Relaxed structures from a DFT study of As on O's site in SrBi2Ta2O9 (Cmc21)

They can include metastable forms and reference structures, such as a clean host or a free molecule. Learned potentials proposed many of the starting structures, and made any amorphous part.

A periodic cell (AsBi16O71Sr8Ta16, charge +5), relaxed in r2SCAN with forces of up to 0.28 eV/Å left:
112
Lattice="0 0 -11.1166 0 11.1055 -5.5583 12.5713 -2.7764 0" pbc="T T T"
O 3.718 9.518 -16.212
O 10.672 8.382 -15.361
O 1.593 8.462 -15.305
O 6.402 8.406 -15.24
As 3.087 9.228 -14.544
O 3.744 7.565 -14.265
O 8.53 4.472 -14.087
Ta 10.359 4.175 -14.002
O 0.004 6.653 -14.022
Ta 1.9 6.733 -13.934
Sr 12.424 6.934 -13.94
Bi 5.025 4.017 -13.591
Bi 7.56 6.764 -13.554
Bi 5.609 9.789 -13.56
O 10.452 2.75 -12.663
O 10.616 8.341 -12.692
O 1.686 2.75 -12.631
O 2.161 5.449 -12.617
O 10.81 5.508 -12.65
O 1.687 8.28 -12.637
O 6.223 5.501 -12.362
O 6.285 2.731 -12.343
O 6.49 8.275 -12.289
O 8.576 1.082 -11.386
O 8.588 6.559 -11.407
O 3.927 9.501 -11.363
Sr 12.451 -1.357 -11.307
O 12.516 1.562 -11.26
Ta 10.427 1.396 -11.21
O 3.894 3.707 -11.174
Ta 2.062 4.041 -11.156
Sr 12.488 4.159 -11.15
Ta 10.442 6.932 -11.219
O 12.482 7.078 -11.192
Ta 2.088 9.702 -11.243
Bi 7.531 -1.222 -10.987
Bi 5.097 1.577 -10.82
Bi 7.538 4.405 -10.806
Bi 5.06 7.2 -10.848
O 10.454 2.802 -9.855
O 1.989 5.552 -9.88
O 10.718 5.559 -9.854
O 10.367 8.346 -9.873
O 1.726 8.362 -9.871
O 10.76 -0.04 -9.808
O 1.679 0.091 -9.816
O 1.567 2.723 -9.768
O 6.449 0.164 -9.599
O 6.257 5.71 -9.588
O 6.332 8.47 -9.572
O 6.3 2.896 -9.53
O 3.962 7.261 -8.647
Sr 12.478 1.503 -8.453
O 8.517 4.501 -8.513
Ta 2.129 6.945 -8.513
Sr 12.468 6.91 -8.548
Ta 10.178 -1.345 -8.421
O 8.386 -1.207 -8.362
Ta 2.22 1.402 -8.42
O 4.022 1.565 -8.437
O 12.533 4.07 -8.428
Ta 10.372 4.209 -8.417
Bi 5.086 9.681 -8.222
Bi 7.5 6.868 -8.068
Bi 7.595 1.55 -8.03
Bi 5.035 4.153 -8.029
O 10.864 -0.072 -7.12
O 1.724 0.04 -7.115
O 1.561 2.72 -7.132
O 10.43 2.742 -7.119
O 2.078 5.548 -7.127
O 1.859 8.348 -7.057
O 10.382 8.331 -7.051
O 10.701 5.571 -7.033
O 6.327 2.863 -6.799
O 6.221 5.6 -6.803
O 6.266 8.381 -6.849
O 6.452 0.175 -6.722
O 3.88 3.737 -5.859
O 12.54 7.136 -5.87
Ta 1.863 9.83 -5.867
O 12.547 1.635 -5.753
O 8.626 1.093 -5.671
Ta 10.476 1.386 -5.655
Ta 2.043 4.152 -5.749
Sr 12.506 4.167 -5.73
Sr 12.505 -1.444 -5.599
O 8.521 6.707 -5.618
Ta 10.341 6.943 -5.63
Bi 5.021 1.616 -5.259
Bi 5.102 7.117 -5.293
Bi 7.697 -1.068 -5.158
Bi 7.488 4.367 -5.224
O 2.023 0.039 -4.335
O 10.825 -0.01 -4.307
O 1.631 2.824 -4.319
O 10.51 2.804 -4.324
O 2.094 5.564 -4.346
O 10.832 5.565 -4.286
O 6.242 0.085 -3.977
O 6.278 2.901 -4.023
O 6.16 5.628 -4.014
O 3.932 1.793 -3.079
O 8.564 -0.966 -2.955
Ta 2.09 1.48 -2.983
O 12.515 -1.63 -2.893
Ta 10.423 -1.379 -2.864
Sr 12.46 1.32 -2.867
Bi 7.572 1.308 -2.423
O 2.199 0.054 -1.556
O 10.781 -0.01 -1.51
O 6.237 -0.033 -1.258

A periodic cell (AsBi16O71Sr8Ta16, charge +4, atomic moments summing to 0.7 μB), relaxed in r2SCAN with forces of up to 0.19 eV/Å left:
112
Lattice="0 0 -11.1166 0 11.1055 -5.5583 12.5713 -2.7764 0" pbc="T T T"
O 3.746 10.005 -16.317
O 10.378 8.37 -15.462
O 6.432 8.343 -15.157
As 3.146 10.37 -14.653
O 8.597 4.465 -14.136
O 0.004 6.761 -14.1
O 3.984 7.326 -14.075
Ta 10.477 4.16 -14.038
Sr 12.445 6.903 -13.997
Ta 2.131 7.009 -14.003
Bi 5.035 3.984 -13.56
Bi 7.68 6.621 -13.502
Bi 5.412 9.438 -13.45
O 10.51 2.745 -12.698
O 10.819 5.526 -12.669
O 10.489 8.29 -12.707
O 1.702 8.451 -12.744
O 2.058 5.663 -12.56
O 6.366 2.707 -12.389
O 6.294 5.413 -12.334
O 6.533 8.138 -12.203
O 8.584 1.087 -11.38
O 3.945 3.812 -11.44
O 3.98 9.388 -11.395
Sr 12.475 -1.311 -11.32
Ta 2.104 4.143 -11.318
Sr 12.539 4.159 -11.274
O 8.616 6.473 -11.338
Ta 10.432 1.405 -11.231
O 12.555 1.576 -11.219
Ta 10.455 6.928 -11.242
O 12.538 7.14 -11.236
Ta 2.137 9.703 -11.236
Bi 7.532 -1.25 -10.88
Bi 5.117 1.487 -10.937
Bi 7.528 4.278 -10.764
Bi 5.066 7.074 -10.77
O 1.755 8.255 -9.979
O 10.768 0.01 -9.856
O 1.792 2.673 -9.949
O 10.443 2.831 -9.891
O 10.823 5.562 -9.871
O 10.403 8.356 -9.91
O 2.115 5.419 -9.792
O 6.316 0.067 -9.617
O 6.228 2.822 -9.55
O 6.329 8.421 -9.551
O 6.252 5.605 -9.538
O 3.685 0.992 -8.884
O 0.04 1.079 -8.659
Ta 2.124 6.871 -8.552
Sr 12.51 6.96 -8.613
O 3.964 7.272 -8.615
Ta 10.32 -1.357 -8.46
Sr 12.452 1.509 -8.525
O 8.596 4.57 -8.456
O 0.027 6.764 -8.514
O 8.52 -1.043 -8.419
Ta 1.826 1.58 -8.357
Ta 10.441 4.227 -8.446
Bi 5.12 9.595 -8.164
Bi 7.515 1.292 -8.052
Bi 5.063 4.118 -7.989
Bi 7.532 6.796 -7.996
O 1.624 2.944 -7.157
O 1.75 8.432 -7.245
O 10.915 -0.043 -7.11
O 10.52 2.751 -7.14
O 10.906 5.585 -7.075
O 10.518 8.298 -7.113
O 1.992 0.166 -6.964
O 2.107 5.681 -6.988
O 6.27 2.719 -6.82
O 6.224 5.513 -6.781
O 6.268 8.323 -6.765
O 6.329 -0.004 -6.743
Ta 1.875 9.647 -5.88
O 8.622 1.046 -5.77
O 3.927 3.783 -5.822
O 8.547 6.601 -5.805
Ta 10.471 1.366 -5.702
Sr 12.508 4.109 -5.7
O 0.025 4.401 -5.657
Ta 10.354 6.936 -5.677
Sr 12.506 -1.418 -5.606
Ta 2.109 4.245 -5.614
O 0.056 10.046 -5.551
Bi 7.664 -1.164 -5.165
Bi 5.035 1.545 -5.236
Bi 7.546 4.241 -5.212
Bi 5.119 7.021 -5.149
O 1.736 2.729 -4.376
O 10.478 2.803 -4.37
O 1.763 8.263 -4.448
O 10.813 0.01 -4.319
O 10.814 5.584 -4.337
O 2.106 -0.088 -4.202
O 2.171 5.505 -4.189
O 6.252 0.033 -3.983
O 6.326 2.806 -4.039
O 6.282 5.575 -4.026
O 12.54 -1.604 -2.978
O 8.588 -1.033 -2.967
O 3.957 1.74 -2.96
Ta 10.458 -1.365 -2.892
Ta 2.107 1.43 -2.938
Sr 12.525 1.423 -2.932
Bi 7.608 1.258 -2.451
O 1.664 2.845 -1.615
O 10.814 0.002 -1.536
O 2.028 0.142 -1.385
O 6.287 -0.064 -1.268

A periodic cell (AsBi16O71Sr8Ta16, charge +7), relaxed in r2SCAN with forces of up to 0.20 eV/Å left:
112
Lattice="0 0 -11.1166 0 11.1055 -5.5583 12.5713 -2.7764 0" pbc="T T T"
Bi 7.522 9.322 -16.414
O 10.49 8.374 -15.453
O 6.278 8.131 -15.127
O 8.581 4.447 -14.181
O 0.007 6.779 -14.084
Ta 2.091 7.019 -14.063
O 3.974 7.212 -14.07
Ta 10.431 4.16 -14.018
Sr 12.462 6.891 -13.962
Bi 7.504 6.677 -13.576
Bi 4.919 9.397 -13.49
O 1.854 2.951 -12.791
O 10.561 8.299 -12.673
O 1.751 8.417 -12.737
O 6.563 2.668 -12.61
O 10.539 2.756 -12.636
O 10.749 5.528 -12.635
O 2.085 5.702 -12.526
O 6.258 5.39 -12.342
O 6.268 8.148 -12.341
Sr 12.4 -1.306 -11.302
Sr 12.485 4.192 -11.269
Ta 1.941 4.308 -11.306
O 3.955 9.274 -11.33
O 0.021 9.882 -11.306
Ta 10.337 1.402 -11.197
O 0.016 4.257 -11.202
O 8.575 6.668 -11.249
Ta 10.46 6.936 -11.228
Ta 2.078 9.629 -11.155
O 8.479 1.25 -11.12
Bi 6.344 1.316 -11.062
O 3.904 3.726 -11.034
Bi 7.695 4.494 -10.782
Bi 4.968 6.966 -10.823
As 3.646 2.046 -10.523
O 1.908 2.422 -10.201
O 10.57 2.847 -9.873
O 10.855 5.577 -9.862
O 1.681 8.218 -9.912
O 10.573 8.348 -9.877
O 6.277 -0.264 -9.76
O 10.753 0.035 -9.833
O 2.377 -0.146 -9.725
O 2.018 5.438 -9.725
O 6.487 2.827 -9.641
O 6.286 5.609 -9.556
O 6.274 8.326 -9.625
O 3.899 1.929 -8.768
O 0.093 1.138 -8.571
O 3.966 7.31 -8.643
O 8.62 4.66 -8.521
Sr 12.531 6.967 -8.506
Ta 10.351 -1.38 -8.445
O 8.528 -1.204 -8.393
Sr 12.49 1.467 -8.43
Ta 10.475 4.218 -8.419
Ta 2.111 6.955 -8.397
Ta 1.959 1.298 -8.304
O 0.015 6.83 -8.329
Bi 5.041 9.462 -8.27
Bi 5.065 3.996 -7.975
Bi 7.504 6.723 -8.042
Bi 7.623 1.115 -7.801
O 1.725 2.861 -7.22
O 10.853 -0.038 -7.097
O 10.414 2.749 -7.123
O 10.449 8.313 -7.081
O 1.967 8.499 -7.115
O 2.132 5.65 -6.969
O 10.811 5.595 -7.03
O 2.192 0.088 -6.917
O 6.218 -0.174 -6.831
O 6.327 2.657 -6.824
O 6.252 5.486 -6.731
O 6.101 8.285 -6.728
O 3.972 3.79 -5.829
O 8.584 1.005 -5.744
Ta 10.504 1.356 -5.682
O 12.555 1.605 -5.748
Ta 2.112 4.146 -5.658
Sr 12.539 4.135 -5.667
O 8.472 6.736 -5.65
Ta 1.862 9.828 -5.661
O 0.035 10.024 -5.66
Sr 12.51 -1.435 -5.628
Ta 10.31 6.924 -5.645
Bi 7.506 -1.467 -5.411
Bi 4.954 1.466 -5.288
Bi 7.559 4.191 -5.255
Bi 4.997 6.783 -5.196
O 1.704 2.683 -4.423
O 1.84 8.284 -4.433
O 10.848 0.018 -4.291
O 10.474 2.773 -4.334
O 10.818 5.586 -4.309
O 2.046 -0.114 -4.179
O 6.235 -0.066 -4.154
O 2.103 5.448 -4.208
O 6.327 2.721 -4.121
O 6.196 5.408 -3.998
O 8.593 -1.111 -3.158
O 3.98 1.708 -3.139
Bi 7.711 1.041 -2.997
Sr 12.528 1.405 -2.957
Ta 10.448 -1.388 -2.892
Ta 2.122 1.436 -2.905
O -0.001 1.234 -2.823
Bi 5.106 3.889 -2.56
O 6.537 -0.143 -1.456
O 10.655 0.033 -1.501
O 2.215 0.162 -1.369

A periodic cell (AsBi16O71Sr8Ta16, charge +6, atomic moments summing to 0.9 μB), relaxed in r2SCAN with forces of up to 0.19 eV/Å left:
112
Lattice="0 0 -11.1166 0 11.1055 -5.5583 12.5713 -2.7764 0" pbc="T T T"
Bi 7.521 9.368 -16.428
O 10.477 8.369 -15.448
O 6.289 8.124 -15.139
O 8.589 4.46 -14.211
O 12.567 3.994 -14.06
Ta 2.103 7.017 -14.062
O 3.974 7.213 -14.1
Ta 10.433 4.156 -14.018
Sr 12.469 6.886 -13.952
Bi 7.513 6.689 -13.583
Bi 4.982 9.422 -13.538
O 1.823 2.918 -12.758
O 10.573 8.293 -12.668
O 1.757 8.409 -12.727
O 6.636 2.703 -12.638
O 10.483 2.753 -12.636
O 10.74 5.524 -12.632
O 2.094 5.695 -12.538
O 6.287 8.167 -12.354
O 6.269 5.408 -12.344
Sr 12.377 -1.297 -11.301
Sr 12.482 4.192 -11.266
Ta 1.917 4.317 -11.301
O 3.965 9.277 -11.314
O 0.029 9.879 -11.31
Ta 10.28 1.403 -11.191
O 12.562 1.518 -11.229
O 8.581 6.693 -11.246
Ta 10.465 6.935 -11.225
Ta 2.097 9.626 -11.156
O 8.428 1.245 -11.113
Bi 6.213 1.349 -11.03
O 3.864 3.679 -11.044
Bi 7.715 4.493 -10.784
Bi 4.978 7.015 -10.822
As 3.494 1.984 -10.609
O 1.8 2.49 -10.137
O 10.529 2.844 -9.873
O 10.863 5.573 -9.864
O 1.685 8.224 -9.901
O 10.582 8.343 -9.874
O 10.737 0.035 -9.831
O 6.355 -0.29 -9.674
O 2.311 -0.132 -9.745
O 2.003 5.449 -9.734
O 6.582 2.908 -9.554
O 6.294 5.628 -9.568
O 6.284 8.356 -9.623
O 3.876 1.89 -8.856
O 3.967 7.278 -8.641
O 0.086 1.128 -8.535
O 8.64 4.699 -8.514
Sr 12.536 6.969 -8.513
Ta 10.362 -1.386 -8.434
Sr 12.499 1.456 -8.435
Ta 10.488 4.213 -8.415
Ta 2.13 6.952 -8.397
O 8.544 -1.21 -8.324
Ta 1.957 1.307 -8.293
O 12.57 4.029 -8.345
Bi 5.109 9.549 -8.253
Bi 5.147 3.966 -8.108
Bi 7.519 6.731 -8.043
Bi 7.638 1.098 -7.837
O 1.741 2.851 -7.192
O 10.872 -0.042 -7.095
O 10.405 2.747 -7.119
O 10.423 8.306 -7.077
O 1.928 8.466 -7.103
O 2.128 5.635 -6.972
O 10.833 5.591 -7.026
O 2.213 0.079 -6.924
O 6.216 -0.158 -6.823
O 6.32 2.632 -6.833
O 6.264 5.465 -6.766
O 6.114 8.284 -6.719
O 8.598 0.977 -5.758
Ta 10.509 1.348 -5.681
O 12.549 1.597 -5.746
O 3.978 3.783 -5.749
Sr 12.543 4.114 -5.666
O 8.48 6.682 -5.663
Ta 1.83 9.818 -5.668
O 0.008 10.03 -5.672
Sr 12.516 -1.437 -5.617
Ta 2.141 4.148 -5.649
Ta 10.312 6.913 -5.644
Bi 7.537 -1.43 -5.4
Bi 4.973 1.49 -5.318
Bi 7.573 4.188 -5.281
Bi 5.024 6.77 -5.229
O 1.692 2.691 -4.398
O 1.809 8.291 -4.42
O 10.849 0.013 -4.286
O 10.477 2.77 -4.333
O 10.835 5.584 -4.307
O 2.033 -0.1 -4.193
O 2.078 5.461 -4.21
O 6.247 -0.042 -4.14
O 6.35 2.712 -4.133
O 6.22 5.405 -4.017
O 8.594 -1.127 -3.176
O 3.981 1.696 -3.103
Ta 10.443 -1.392 -2.888
Bi 7.711 1.072 -2.94
Ta 2.126 1.437 -2.91
Sr 12.521 1.402 -2.95
O 12.553 -1.548 -2.811
Bi 5.151 3.889 -2.562
O 6.566 -0.188 -1.456
O 10.622 0.029 -1.493
O 2.189 0.116 -1.401

A periodic cell (AsBi16O71Sr8Ta16, charge -1), relaxed in r2SCAN with forces of up to 0.35 eV/Å left:
112
Lattice="0 0 -11.1166 0 11.1055 -5.5583 12.5713 -2.7764 0" pbc="T T T"
O 10.056 8.39 -15.536
O 1.78 8.376 -15.391
O 6.271 8.425 -15.163
O 12.565 3.985 -14.081
O 8.603 4.495 -14.069
O 3.987 7.221 -14.069
Ta 10.444 4.132 -14.002
Ta 2.136 6.906 -14.004
Sr 0.006 9.428 -13.972
Bi 5.054 4.062 -13.568
Bi 7.56 6.763 -13.545
Bi 5.022 9.503 -13.53
O 10.532 2.679 -12.742
O 2.015 5.453 -12.745
O 10.073 8.175 -12.727
O 1.766 2.727 -12.595
O 10.831 5.468 -12.586
O 1.746 8.238 -12.591
O 6.309 2.723 -12.393
O 6.311 5.47 -12.354
O 6.319 8.235 -12.342
Sr 12.564 -1.337 -11.365
O 8.528 1.126 -11.408
O 4.028 3.938 -11.422
O 0.017 10.016 -11.426
Ta 10.385 1.36 -11.184
O 12.564 1.471 -11.157
Ta 2.163 4.139 -11.184
O 8.624 6.501 -11.192
Sr 0.001 6.851 -11.206
Ta 10.471 6.917 -11.225
O 3.96 9.221 -11.216
Ta 2.119 9.686 -11.225
Bi 7.465 -1.192 -10.804
Bi 5.034 1.628 -10.81
Bi 7.605 4.371 -10.774
Bi 5.021 7.113 -10.761
O 2.545 0.051 -9.972
O 10.434 2.903 -9.99
O 2.113 5.676 -9.989
O 10.534 8.412 -9.957
O 10.502 0.089 -9.785
O 2.076 2.859 -9.795
O 10.949 5.624 -9.825
O 1.639 8.397 -9.819
O 6.182 0.124 -9.624
O 6.353 2.907 -9.59
O 6.288 5.626 -9.553
O 6.307 8.417 -9.586
O 8.661 4.595 -8.556
O 3.93 7.318 -8.562
O 8.3 -0.994 -8.522
As 0.006 1.111 -8.502
O 4.252 1.82 -8.511
O 12.57 3.864 -8.538
Ta 10.151 -1.451 -8.41
Ta 2.417 1.316 -8.402
Sr 12.568 1.343 -8.433
Ta 10.509 4.198 -8.44
Ta 2.071 6.97 -8.441
Sr 0.007 9.784 -8.408
Bi 5.077 4.038 -8.051
Bi 7.439 1.219 -8.045
Bi 7.593 6.781 -8.026
Bi 5.009 9.536 -8.023
O 2.532 -0.168 -7.167
O 10.447 2.701 -7.176
O 2.105 5.471 -7.18
O 10.523 8.259 -7.174
O 10.951 5.504 -7.057
O 1.637 8.276 -7.057
O 10.498 -0.105 -6.987
O 2.077 2.666 -6.971
O 6.181 -0.044 -6.786
O 6.317 2.77 -6.779
O 6.302 5.499 -6.805
O 6.319 8.249 -6.814
O 8.646 6.485 -5.911
O 3.944 9.232 -5.907
O 12.563 1.474 -5.839
Ta 10.376 1.36 -5.689
Ta 2.178 4.139 -5.685
O 8.514 1.15 -5.627
Sr 0 1.472 -5.555
O 4.043 3.972 -5.609
Sr 0 6.859 -5.641
Ta 10.455 6.947 -5.65
Ta 2.141 9.719 -5.648
O 0.011 10.02 -5.596
Bi 7.553 4.321 -5.264
Bi 5.07 7.073 -5.274
Bi 7.486 -1.174 -5.215
Bi 5.03 1.627 -5.22
O 2.079 0.079 -4.397
O 10.518 2.858 -4.402
O 2.021 5.635 -4.399
O 10.805 5.602 -4.28
O 10.818 0.081 -4.245
O 1.742 2.857 -4.245
O 6.207 0.101 -4.028
O 6.326 2.878 -4.012
O 6.34 5.668 -4.036
O 8.582 -1.084 -3.01
O 3.976 1.756 -2.989
Ta 10.433 -1.359 -2.899
O 0.006 1.226 -2.925
Ta 2.132 1.42 -2.893
Sr 12.567 1.401 -2.858
Bi 7.498 1.264 -2.461
O 2.075 -0.073 -1.613
O 10.79 -0.049 -1.486
O 6.207 -0.054 -1.264

A periodic cell (AsBi16O71Sr8Ta16, charge +1), relaxed in r2SCAN with forces of up to 0.22 eV/Å left:
112
Lattice="0 0 -11.1166 0 11.1055 -5.5583 12.5713 -2.7764 0" pbc="T T T"
O 1.804 8.348 -15.398
O 10.631 8.431 -15.328
O 6.246 8.437 -15.177
O 0.035 6.747 -14.122
O 3.981 7.223 -14.052
Ta 10.474 4.176 -13.968
O 8.631 4.512 -14.031
Ta 2.122 6.923 -13.968
Sr 0.043 9.528 -13.969
Bi 5.039 4.114 -13.586
Bi 7.582 6.76 -13.547
Bi 5.027 9.494 -13.518
O 2.001 5.427 -12.759
O 1.771 2.728 -12.618
O 10.622 2.757 -12.649
O 10.89 5.527 -12.595
O 1.736 8.221 -12.584
O 10.156 8.29 -12.615
O 6.304 2.732 -12.445
O 6.313 5.482 -12.347
O 6.327 8.232 -12.325
O 8.526 1.201 -11.453
O 4.046 3.991 -11.475
Sr 12.557 -1.329 -11.36
O 0.019 10.01 -11.379
Ta 10.361 1.377 -11.182
Ta 2.183 4.114 -11.19
Sr 12.563 4.075 -11.188
O 8.637 6.484 -11.248
Ta 10.479 6.933 -11.211
O 3.972 9.232 -11.218
Ta 2.135 9.692 -11.213
O 0.021 4.187 -11.085
Bi 5.107 1.623 -10.953
Bi 7.421 -1.229 -10.856
Bi 7.619 4.386 -10.761
Bi 5.039 7.084 -10.782
O 2.599 -0.007 -9.981
O 2.089 5.647 -9.988
O 10.458 2.866 -9.892
O 10.413 0.076 -9.775
O 2.275 2.757 -9.85
O 10.915 5.615 -9.814
O 1.665 8.373 -9.824
O 10.508 8.367 -9.849
O 6.193 0.127 -9.652
O 6.337 2.867 -9.598
O 6.32 5.661 -9.554
O 6.321 8.388 -9.566
O 8.632 4.598 -8.551
O 8.274 -1.164 -8.503
Ta 2.605 1.222 -8.515
Sr 12.44 1.485 -8.453
O 12.543 3.951 -8.49
Ta 2.087 6.946 -8.466
O 3.938 7.301 -8.525
As 0.107 1.335 -8.384
Ta 10.477 4.233 -8.416
Sr 0.008 9.764 -8.403
Ta 10.097 -1.351 -8.348
O 4.334 1.784 -8.207
Bi 7.378 1.279 -8.097
Bi 5.048 4.045 -7.998
Bi 7.551 6.821 -8.033
Bi 4.98 9.532 -8.048
O 1.412 2.396 -7.297
O 2.031 5.39 -7.257
O 2.489 -0.214 -7.211
O 10.444 2.774 -7.087
O 1.672 8.237 -7.051
O 10.522 -0.021 -6.999
O 10.871 5.59 -7.014
O 10.539 8.356 -7.042
O 6.212 -0.045 -6.789
O 6.38 2.81 -6.777
O 6.3 5.529 -6.766
O 6.314 8.288 -6.81
O 3.814 3.676 -5.972
O 3.976 9.207 -5.923
O 12.555 1.525 -5.794
Ta 1.998 4.174 -5.679
O 8.653 6.73 -5.67
Ta 2.145 9.656 -5.698
O 8.497 1.158 -5.561
Ta 10.322 1.405 -5.624
Sr 12.534 4.145 -5.635
Ta 10.484 6.985 -5.595
O 0.11 10.006 -5.627
Sr 12.477 -1.375 -5.455
Bi 5.03 1.601 -5.268
Bi 5.036 7.109 -5.262
Bi 7.485 -1.188 -5.223
Bi 7.553 4.343 -5.232
O 2.086 0.064 -4.397
O 2.127 5.581 -4.443
O 1.704 2.791 -4.325
O 10.506 2.844 -4.322
O 10.858 5.602 -4.258
O 10.796 0.07 -4.233
O 6.305 2.91 -4.065
O 6.207 0.075 -4.019
O 6.317 5.668 -4.005
O 3.973 1.785 -3.025
Ta 10.409 -1.351 -2.853
O 8.566 -1.072 -2.944
O 0.006 1.216 -2.893
Ta 2.145 1.41 -2.894
Sr 12.55 1.392 -2.821
Bi 7.505 1.266 -2.523
O 2.146 -0.094 -1.635
O 10.795 0.006 -1.478
O 6.189 -0.013 -1.26

A periodic cell (AsBi16O71Sr8Ta16, charge +3), relaxed in r2SCAN with forces of up to 0.26 eV/Å left:
112
Lattice="0 0 -11.1166 0 11.1055 -5.5583 12.5713 -2.7764 0" pbc="T T T"
O 1.83 8.361 -15.372
O 10.346 8.294 -15.219
O 6.287 8.358 -15.192
O 8.578 4.453 -14.136
O 12.568 4.003 -14.017
Ta 10.414 4.195 -13.999
Sr 12.566 6.688 -13.976
Ta 2.165 6.98 -13.936
O 4 7.284 -13.914
Bi 5.056 4.048 -13.655
Bi 7.476 6.785 -13.735
Bi 5.041 9.524 -13.609
O 2.003 5.47 -12.723
O 1.771 2.78 -12.643
O 10.76 5.546 -12.596
O 1.716 8.261 -12.57
O 6.37 2.741 -12.498
O 10.394 2.777 -12.523
O 9.985 8.321 -12.459
O 6.284 5.525 -12.403
O 6.343 8.278 -12.387
Sr 0.085 1.385 -11.466
O 4.055 3.989 -11.468
O 12.519 7.216 -11.364
O 3.945 9.393 -11.372
Ta 10.538 1.441 -11.208
Ta 2.222 4.154 -11.24
Sr 0.021 6.924 -11.194
Ta 2.104 9.747 -11.248
O 12.561 1.474 -11.134
Bi 5.125 1.551 -11.128
Ta 10.418 6.876 -11.124
O 8.586 6.476 -11.039
Bi 7.515 -1.18 -10.922
Bi 5.055 7.102 -10.889
O 8.829 0.804 -10.769
Bi 7.577 4.41 -10.841
O 2.635 0.031 -10.023
O 2.072 5.636 -9.955
O 2.153 2.761 -9.868
O 10.906 5.527 -9.814
O 10.528 8.3 -9.756
O 1.702 8.417 -9.846
O 6.179 0.1 -9.736
O 10.579 2.719 -9.715
O 6.294 2.814 -9.662
O 6.251 5.637 -9.608
O 6.314 8.403 -9.641
O 11.386 -0.383 -9.428
O 8.246 -1.065 -8.586
Ta 2.561 1.273 -8.606
O 8.624 4.535 -8.555
As 12.549 -1.487 -8.482
Ta 2.109 6.988 -8.474
O 3.951 7.363 -8.537
Sr 12.565 1.621 -8.408
Ta 10.462 4.211 -8.364
O 0.01 6.803 -8.437
Sr 12.569 6.978 -8.409
Bi 7.404 1.307 -8.316
Ta 9.991 -1.469 -8.228
O 4.259 1.709 -8.122
Bi 5.025 4.057 -8.077
Bi 7.533 6.806 -8.125
Bi 4.994 9.536 -8.099
O 1.137 2.345 -7.483
O 2.118 -0.128 -7.302
O 2.084 5.443 -7.221
O 10.459 -0.017 -6.984
O 10.478 2.825 -6.959
O 10.858 5.609 -7.022
O 1.692 8.272 -7.041
O 10.528 8.391 -6.966
O 6.251 0.01 -6.854
O 6.364 2.811 -6.854
O 6.303 8.264 -6.886
O 6.252 5.525 -6.842
O 3.806 3.659 -6.031
O 3.991 9.249 -5.935
O 0.061 4.31 -5.771
O 8.603 6.642 -5.747
Ta 2.151 9.658 -5.706
Ta 10.326 1.385 -5.589
Sr 12.528 4.177 -5.62
Ta 2.047 4.258 -5.621
Ta 10.415 6.981 -5.601
Bi 5.054 1.556 -5.506
O 0.078 9.991 -5.535
Sr 12.497 -1.388 -5.433
O 8.518 1.2 -5.361
Bi 5.058 7.13 -5.389
Bi 7.501 -1.215 -5.301
Bi 7.539 4.316 -5.34
O 2.092 0.104 -4.414
O 2.187 5.624 -4.373
O 1.771 2.8 -4.337
O 10.803 5.541 -4.277
O 10.846 0.033 -4.229
O 10.594 2.749 -4.197
O 6.213 0.074 -4.096
O 6.305 2.83 -4.127
O 6.266 5.611 -4.087
O 8.584 -1.062 -3.014
O 0.006 1.23 -2.892
Ta 2.188 1.423 -2.904
O 4.006 1.757 -2.858
Sr 0.003 4.183 -2.863
Ta 10.418 -1.356 -2.847
Bi 7.486 1.294 -2.808
O 2.078 -0.073 -1.618
O 10.799 -0.001 -1.434
O 6.287 0.023 -1.322
